Compound; Space group; System; Method; Remark; Result; expt.
Cd5ZnO6; P-3m1; +4.5% isotropic strain within the (0001) plane; CHGNet 0.3.0 (machine-learned potential); -; volume 14 Å³ per atom; -
FeCl2 (iron dichloride); C2/m; +1.5% uniaxial deformation along [010]; rev-vdW-DF2; not the ground state; largest spin moment on one atom 3.447 μB; unstrained FeCl2 (R-3m): ordered moment = 4.5 μB (for Fe, neutron diffraction)
Ta2O5; I4/mmm; -; GGA-PBEsol; -; "lattice constant a 5.251 Å; lattice constant c 9.587 Å; density 5.551 g/cm³; mean distance to the nearest neighbour 1.909 Å; shortest distance from O to its first shell of neighbours 1.887 Å; longest distance from O to its first shell of neighbours 1.925 Å"; Ta2O5 (β, orthorhombic): density = 8.18 g/cm³
CaCO3 (calcium carbonate); Pnma; +0.8% isotropic strain within the (001) plane; r²SCAN; doubtful; hole mass (harmonic mean over directions) 2.794 m_e; -
Li2V3BiO8; C2/c; -; r²SCAN; -; largest spin moment on one atom 1.710 μB; -
InGaPSb; P3m1; -2.4% isotropic strain within the (0001) plane; MACE-MPA-0+D3(BJ) (machine-learned potential); without LO-TO splitting; top optical phonon 344 cm⁻¹; -
PbTe (lead monotelluride); P6_3/mmc; -; GGA-PBEsol; doubtful: it includes the strain energy of another functional's geometry; energy of formation -0.3 eV per atom; PbTe (altaite, Fm-3m): formation enthalpy = -70.8 kJ/mol (298.15 K)
C3Si; P3m1; -; AM05; -; calculated band gap 0.9 eV; -